Calculated properties

Si2O(PO4)2 (C2/m) / PBEsol, harmonic / lowest optical phonon at Γ (negative if imaginary) by PBEsol 61 cm⁻¹ / highest phonon at Γ without the LO shift by PBEsol 1252 cm⁻¹ / lowest phonon among the waves that double the cell (negative if imaginary) by PBEsol -16 cm⁻¹ / top of the phonon spectrum by PBEsol 1271 cm⁻¹
Zr2CN (R-3m) / PBEsol, harmonic / lowest optical phonon at Γ (negative if imaginary) by PBEsol 173 cm⁻¹ / highest phonon at Γ without the LO shift by PBEsol 631 cm⁻¹ / lowest phonon among the waves that double the cell (negative if imaginary) by PBEsol 121 cm⁻¹ / most imaginary phonon (negative, or 0 if there is none) by PBEsol 0 cm⁻¹ / top of the phonon spectrum by PBEsol 638 cm⁻¹ / mean phonon frequency by PBEsol 364 cm⁻¹
Ti2O3(CNO)2 (P-1) / PBEsol, harmonic / lowest optical phonon at Γ (negative if imaginary) by PBEsol 92 cm⁻¹ / highest phonon at Γ without the LO shift by PBEsol 2229 cm⁻¹ / lowest phonon among the waves that double the cell (negative if imaginary) by PBEsol 7 cm⁻¹ / most imaginary phonon (negative, or 0 if there is none) by PBEsol 0 cm⁻¹ / top of the phonon spectrum by PBEsol 2248 cm⁻¹ / mean phonon frequency by PBEsol 483 cm⁻¹
Co2P (Fm-3m) / PBEsol, harmonic / lowest optical phonon at Γ (negative if imaginary) by PBEsol 310 cm⁻¹ / highest phonon at Γ without the LO shift by PBEsol 418 cm⁻¹ / lowest phonon among the waves that double the cell (negative if imaginary) by PBEsol 177 cm⁻¹ / most imaginary phonon (negative, or 0 if there is none) by PBEsol 0 cm⁻¹ / top of the phonon spectrum by PBEsol 443 cm⁻¹ / mean phonon frequency by PBEsol 290 cm⁻¹
NaMnO4 (I4_1/a), element: Na / PBEsol, harmonic / lowest optical phonon at Γ (negative if imaginary) by PBEsol 77 cm⁻¹ / highest phonon at Γ without the LO shift by PBEsol 987 cm⁻¹ / lowest phonon among the waves that double the cell (negative if imaginary) by PBEsol 35 cm⁻¹ / most imaginary phonon (negative, or 0 if there is none) by PBEsol 0 cm⁻¹ / top of the phonon spectrum by PBEsol 996 cm⁻¹ / mean phonon frequency by PBEsol 372 cm⁻¹
B4 MgS / PBEsol, harmonic / lowest optical phonon at Γ (negative if imaginary) by PBEsol 85 cm⁻¹ / highest phonon at Γ without the LO shift by PBEsol 337 cm⁻¹ / lowest phonon among the waves that double the cell (negative if imaginary) by PBEsol 64 cm⁻¹ / most imaginary phonon (negative, or 0 if there is none) by PBEsol 0 cm⁻¹ / top of the phonon spectrum by PBEsol 426 cm⁻¹ / mean phonon frequency by PBEsol 242 cm⁻¹ [lab value: MgS (Fm-3m): highest zone-centre phonon = 240 cm⁻¹ (infrared spectroscopy)]
Li2FeIO6 (R-3) / PBEsol, harmonic / lowest optical phonon at Γ (negative if imaginary) by PBEsol 92 cm⁻¹ / highest phonon at Γ without the LO shift by PBEsol 593 cm⁻¹ / lowest phonon among the waves that double the cell (negative if imaginary) by PBEsol 88 cm⁻¹ / most imaginary phonon (negative, or 0 if there is none) by PBEsol 0 cm⁻¹ / top of the phonon spectrum by PBEsol 660 cm⁻¹ / mean phonon frequency by PBEsol 356 cm⁻¹
NaTlBa2Te4 (I-42m) / PBEsol, harmonic / lowest optical phonon at Γ (negative if imaginary) by PBEsol 45 cm⁻¹ / highest phonon at Γ without the LO shift by PBEsol 144 cm⁻¹ / lowest phonon among the waves that double the cell (negative if imaginary) by PBEsol 25 cm⁻¹ / most imaginary phonon (negative, or 0 if there is none) by PBEsol 0 cm⁻¹ / top of the phonon spectrum by PBEsol 154 cm⁻¹ / mean phonon frequency by PBEsol 84 cm⁻¹
BaAgCu3Se3 (Cmcm), element: Cu / PBEsol, harmonic / lowest optical phonon at Γ (negative if imaginary) by PBEsol 26 cm⁻¹ / highest phonon at Γ without the LO shift by PBEsol 282 cm⁻¹ / lowest phonon among the waves that double the cell (negative if imaginary) by PBEsol 15 cm⁻¹ / most imaginary phonon (negative, or 0 if there is none) by PBEsol 0 cm⁻¹ / top of the phonon spectrum by PBEsol 287 cm⁻¹ / mean phonon frequency by PBEsol 118 cm⁻¹
double perovskite Ba2DyTaO6 (I4/m) / PBEsol, harmonic / lowest optical phonon at Γ (negative if imaginary) by PBEsol 23 cm⁻¹ / highest phonon at Γ without the LO shift by PBEsol 805 cm⁻¹ / lowest phonon among the waves that double the cell (negative if imaginary) by PBEsol 55 cm⁻¹ / most imaginary phonon (negative, or 0 if there is none) by PBEsol 0 cm⁻¹ / top of the phonon spectrum by PBEsol 805 cm⁻¹ / mean phonon frequency by PBEsol 271 cm⁻¹
LaSi (Cmcm) / PBEsol, harmonic / lowest optical phonon at Γ (negative if imaginary) by PBEsol 111 cm⁻¹ / highest phonon at Γ without the LO shift by PBEsol 332 cm⁻¹ / lowest phonon among the waves that double the cell (negative if imaginary) by PBEsol 45 cm⁻¹ / most imaginary phonon (negative, or 0 if there is none) by PBEsol 0 cm⁻¹ / top of the phonon spectrum by PBEsol 332 cm⁻¹ / mean phonon frequency by PBEsol 173 cm⁻¹
BaHCl (P4/nmm) / PBEsol, harmonic / lowest optical phonon at Γ (negative if imaginary) by PBEsol 78 cm⁻¹ / highest phonon at Γ without the LO shift by PBEsol 889 cm⁻¹ / lowest phonon among the waves that double the cell (negative if imaginary) by PBEsol 36 cm⁻¹ / most imaginary phonon (negative, or 0 if there is none) by PBEsol 0 cm⁻¹ / top of the phonon spectrum by PBEsol 979 cm⁻¹ / mean phonon frequency by PBEsol 340 cm⁻¹
Be4Al3B4 (I4/mmm) / PBEsol, harmonic / lowest optical phonon at Γ (negative if imaginary) by PBEsol 172 cm⁻¹ / highest phonon at Γ without the LO shift by PBEsol 868 cm⁻¹ / lowest phonon among the waves that double the cell (negative if imaginary) by PBEsol 116 cm⁻¹ / most imaginary phonon (negative, or 0 if there is none) by PBEsol 0 cm⁻¹ / top of the phonon spectrum by PBEsol 870 cm⁻¹ / mean phonon frequency by PBEsol 463 cm⁻¹
Na2LiCrF6 (Fm-3m) / PBEsol, harmonic / lowest optical phonon at Γ (negative if imaginary) by PBEsol -119 cm⁻¹ / highest phonon at Γ without the LO shift by PBEsol 586 cm⁻¹ / lowest phonon among the waves that double the cell (negative if imaginary) by PBEsol -118 cm⁻¹ / most imaginary phonon (negative, or 0 if there is none) by PBEsol -119 cm⁻¹ / top of the phonon spectrum by PBEsol 644 cm⁻¹
CrGe2 (I4/mmm), element: Ge / PBEsol, harmonic / lowest optical phonon at Γ (negative if imaginary) by PBEsol 195 cm⁻¹ / highest phonon at Γ without the LO shift by PBEsol 284 cm⁻¹ / lowest phonon among the waves that double the cell (negative if imaginary) by PBEsol 113 cm⁻¹ / most imaginary phonon (negative, or 0 if there is none) by PBEsol 0 cm⁻¹ / top of the phonon spectrum by PBEsol 313 cm⁻¹ / mean phonon frequency by PBEsol 202 cm⁻¹
Pd5InP (P4/mmm) / PBEsol, harmonic / lowest optical phonon at Γ (negative if imaginary) by PBEsol 82 cm⁻¹ / highest phonon at Γ without the LO shift by PBEsol 336 cm⁻¹ / lowest phonon among the waves that double the cell (negative if imaginary) by PBEsol 44 cm⁻¹ / most imaginary phonon (negative, or 0 if there is none) by PBEsol 0 cm⁻¹ / top of the phonon spectrum by PBEsol 344 cm⁻¹ / mean phonon frequency by PBEsol 165 cm⁻¹
LiCaAuSn (F-43m) / PBEsol, harmonic / lowest optical phonon at Γ (negative if imaginary) by PBEsol 97 cm⁻¹ / highest phonon at Γ without the LO shift by PBEsol 292 cm⁻¹ / lowest phonon among the waves that double the cell (negative if imaginary) by PBEsol 33 cm⁻¹ / most imaginary phonon (negative, or 0 if there is none) by PBEsol 0 cm⁻¹ / top of the phonon spectrum by PBEsol 317 cm⁻¹ / mean phonon frequency by PBEsol 157 cm⁻¹
BaCo2Al9 (P6/mmm), element: Al / PBEsol, harmonic / lowest optical phonon at Γ (negative if imaginary) by PBEsol 72 cm⁻¹ / highest phonon at Γ without the LO shift by PBEsol 466 cm⁻¹ / lowest phonon among the waves that double the cell (negative if imaginary) by PBEsol 53 cm⁻¹ / most imaginary phonon (negative, or 0 if there is none) by PBEsol 0 cm⁻¹ / top of the phonon spectrum by PBEsol 471 cm⁻¹ / mean phonon frequency by PBEsol 240 cm⁻¹
LiGaH4 (I4_1/a) / PBEsol, harmonic / lowest optical phonon at Γ (negative if imaginary) by PBEsol 93 cm⁻¹ / highest phonon at Γ without the LO shift by PBEsol 1746 cm⁻¹ / lowest phonon among the waves that double the cell (negative if imaginary) by PBEsol 38 cm⁻¹ / most imaginary phonon (negative, or 0 if there is none) by PBEsol 0 cm⁻¹ / top of the phonon spectrum by PBEsol 1762 cm⁻¹ / mean phonon frequency by PBEsol 722 cm⁻¹
CsBi2ClF6 (P-3m1) / PBEsol, harmonic / lowest optical phonon at Γ (negative if imaginary) by PBEsol -46 cm⁻¹ / highest phonon at Γ without the LO shift by PBEsol 476 cm⁻¹ / lowest phonon among the waves that double the cell (negative if imaginary) by PBEsol -55 cm⁻¹ / most imaginary phonon (negative, or 0 if there is none) by PBEsol -55 cm⁻¹ / top of the phonon spectrum by PBEsol 477 cm⁻¹
Ge2C (I4_1/amd), element: Ge / PBEsol, harmonic / lowest optical phonon at Γ (negative if imaginary) by PBEsol 54 cm⁻¹ / highest phonon at Γ without the LO shift by PBEsol 593 cm⁻¹ / lowest phonon among the waves that double the cell (negative if imaginary) by PBEsol 53 cm⁻¹ / most imaginary phonon (negative, or 0 if there is none) by PBEsol 0 cm⁻¹ / top of the phonon spectrum by PBEsol 598 cm⁻¹ / mean phonon frequency by PBEsol 316 cm⁻¹
ZrV2O6Br2 (P-3m1) / PBEsol, harmonic / lowest optical phonon at Γ (negative if imaginary) by PBEsol 59 cm⁻¹ / highest phonon at Γ without the LO shift by PBEsol 980 cm⁻¹ / lowest phonon among the waves that double the cell (negative if imaginary) by PBEsol 36 cm⁻¹ / most imaginary phonon (negative, or 0 if there is none) by PBEsol 0 cm⁻¹ / top of the phonon spectrum by PBEsol 1013 cm⁻¹ / mean phonon frequency by PBEsol 323 cm⁻¹
Ru2ZnSi (Fm-3m), element: Zn / PBEsol, harmonic / lowest optical phonon at Γ (negative if imaginary) by PBEsol 171 cm⁻¹ / highest phonon at Γ without the LO shift by PBEsol 292 cm⁻¹ / lowest phonon among the waves that double the cell (negative if imaginary) by PBEsol 105 cm⁻¹ / most imaginary phonon (negative, or 0 if there is none) by PBEsol 0 cm⁻¹ / top of the phonon spectrum by PBEsol 308 cm⁻¹ / mean phonon frequency by PBEsol 204 cm⁻¹
Li6BaZn2 (P-3m1), element: Ba / PBEsol, harmonic / lowest optical phonon at Γ (negative if imaginary) by PBEsol 37 cm⁻¹ / highest phonon at Γ without the LO shift by PBEsol 389 cm⁻¹ / lowest phonon among the waves that double the cell (negative if imaginary) by PBEsol -6 cm⁻¹ / top of the phonon spectrum by PBEsol 404 cm⁻¹
eta-MgZn2 / PBEsol, harmonic / lowest optical phonon at Γ (negative if imaginary) by PBEsol 78 cm⁻¹ / highest phonon at Γ without the LO shift by PBEsol 270 cm⁻¹ / lowest phonon among the waves that double the cell (negative if imaginary) by PBEsol 49 cm⁻¹ / most imaginary phonon (negative, or 0 if there is none) by PBEsol 0 cm⁻¹ / top of the phonon spectrum by PBEsol 270 cm⁻¹ / mean phonon frequency by PBEsol 155 cm⁻¹
NaHgBi (F-43m) / PBEsol, harmonic / lowest optical phonon at Γ (negative if imaginary) by PBEsol 85 cm⁻¹ / highest phonon at Γ without the LO shift by PBEsol 151 cm⁻¹ / lowest phonon among the waves that double the cell (negative if imaginary) by PBEsol 30 cm⁻¹ / most imaginary phonon (negative, or 0 if there is none) by PBEsol 0 cm⁻¹ / top of the phonon spectrum by PBEsol 163 cm⁻¹ / mean phonon frequency by PBEsol 93 cm⁻¹
NiZrSe2 (P3m1) / PBEsol, harmonic / lowest optical phonon at Γ (negative if imaginary) by PBEsol 118 cm⁻¹ / highest phonon at Γ without the LO shift by PBEsol 295 cm⁻¹ / lowest phonon among the waves that double the cell (negative if imaginary) by PBEsol 47 cm⁻¹ / most imaginary phonon (negative, or 0 if there is none) by PBEsol 0 cm⁻¹ / top of the phonon spectrum by PBEsol 316 cm⁻¹ / mean phonon frequency by PBEsol 175 cm⁻¹
Na2S (R3m) / PBEsol, harmonic / lowest optical phonon at Γ (negative if imaginary) by PBEsol 66 cm⁻¹ / highest phonon at Γ without the LO shift by PBEsol 251 cm⁻¹ / lowest phonon among the waves that double the cell (negative if imaginary) by PBEsol 36 cm⁻¹ / most imaginary phonon (negative, or 0 if there is none) by PBEsol 0 cm⁻¹ / top of the phonon spectrum by PBEsol 294 cm⁻¹ / mean phonon frequency by PBEsol 166 cm⁻¹
TaCuB4 (P6/mmm) / PBEsol, harmonic / lowest optical phonon at Γ (negative if imaginary) by PBEsol -98 cm⁻¹ / highest phonon at Γ without the LO shift by PBEsol 898 cm⁻¹ / lowest phonon among the waves that double the cell (negative if imaginary) by PBEsol -91 cm⁻¹ / most imaginary phonon (negative, or 0 if there is none) by PBEsol -98 cm⁻¹ / top of the phonon spectrum by PBEsol 908 cm⁻¹
ordered K0.75Na0.25Cl (Pm-3m), element: Na / PBEsol, harmonic / lowest optical phonon at Γ (negative if imaginary) by PBEsol 13 cm⁻¹ / highest phonon at Γ without the LO shift by PBEsol 171 cm⁻¹ / lowest phonon among the waves that double the cell (negative if imaginary) by PBEsol -28 cm⁻¹ / most imaginary phonon (negative, or 0 if there is none) by PBEsol -28 cm⁻¹ / top of the phonon spectrum by PBEsol 219 cm⁻¹
WC-type TaN / PBEsol, harmonic / lowest optical phonon at Γ (negative if imaginary) by PBEsol 532 cm⁻¹ / highest phonon at Γ without the LO shift by PBEsol 555 cm⁻¹ / lowest phonon among the waves that double the cell (negative if imaginary) by PBEsol 153 cm⁻¹ / most imaginary phonon (negative, or 0 if there is none) by PBEsol 0 cm⁻¹ / top of the phonon spectrum by PBEsol 632 cm⁻¹ / mean phonon frequency by PBEsol 381 cm⁻¹
half-Heusler ScPtSb, element: Sb / PBEsol, harmonic / lowest optical phonon at Γ (negative if imaginary) by PBEsol 158 cm⁻¹ / highest phonon at Γ without the LO shift by PBEsol 228 cm⁻¹ / lowest phonon among the waves that double the cell (negative if imaginary) by PBEsol 74 cm⁻¹ / most imaginary phonon (negative, or 0 if there is none) by PBEsol 0 cm⁻¹ / top of the phonon spectrum by PBEsol 265 cm⁻¹ / mean phonon frequency by PBEsol 160 cm⁻¹